Calculated properties

At the PBEsol level, ordered W1.5Mo0.5IrCu [Pm, no. 6] shows a computed band gap of 0.0 eV.
According to r2SCAN, antifluorite Ca2Si has a computed band gap of 0.8 eV. Experiment gives Ca2Si (Pnma) a band gap of 0.9 eV (298 K).
According to r2SCAN, tantalum tungsten sulfide (TaWS4) [Cm, no. 8] has a computed band gap of 0.0 eV.
At the revPBE level, indium gallium aluminum phosphide (InGaAlP3) [P3m1, no. 156] shows a computed band gap of 1.3 eV.
At the PBE+D3(BJ) level, β-Si3N4 (input structure in space group P63/m) shows a computed band gap of 4.3 eV. Experimentally, Si3N4 (amorphous) has a band gap of 5.0 eV (stoichiometric).
According to PBEsol, GeBiSbSe4 [I-4m2, no. 119] (at p = 6 GPa) has a computed band gap of 0.0 eV.
According to PW91, Ru2CoPdSi8 [R3m] has a computed band gap of 0.0 eV.
At the HSE06@PBE level, Ge6SSe2Te3 [C2, no. 5] shows a computed band gap of 0.6 eV.
According to HSE06@PBE, Ba2OTe [P3m1] (at 4.5 GPa) has a computed band gap of 1.6 eV. Measurements on Ba2OTe (P4/nmm) find an optical gap of 2.93 eV (for light polarised perpendicular to c, at an unstated temperature, by optical absorption, on a thin flake of a single crystal).
According to HSE06@PBE, ordered Ge2.5Si0.5N4 [F-43m, no. 216] (-3% (001) biaxial strain, out-of-plane dimension fixed) has a computed band gap of 3.1 eV.
At the GFN1-xTB (tight binding) level, niobium titanium sulfide (NbTiS4) [P-6m2, no. 187] (shear strain of +1.12% between the [11-20] and [1-100] directions) shows a computed band gap of 0.0 eV.
At the r2SCAN+rVV10 level, ZrTiSn2S8 [P2/m] (on the lattice of ZrTiSn2Se8) shows a computed band gap of 0.0 eV.
According to revPBE, LiCaHfNbO6 [F-43m] has a computed band gap of 2.6 eV.
According to HSE06@PBE, SnO [Cmce] has a computed band gap of 2.1 eV. In the lab, SnO (P4/nmm) shows a band gap of 0.7 eV (indirect, approximate).
According to LDA, Na2Ga [I4/mcm] (on the lattice of Na2Au) has a computed band gap of 0.0 eV.
At the GW (G0W0 from PBE) level, alpha-B [R-3m] (+2.4% shear strain between [1-100] and [0001]) shows a computed band gap of 1.9 eV. Experiment gives unstrained B (phase not stated) a band gap of 1.5 eV (300 K).